Calculations on NaBeSb [P4/nmm, #129] with PET-OMAD-S (machine-learned potential) yield an average volume per atom of 20.9 A^3/atom. In experiments on NaBeSb (P63/mmc), the volume is 23.10 Å³/atom (diffraction).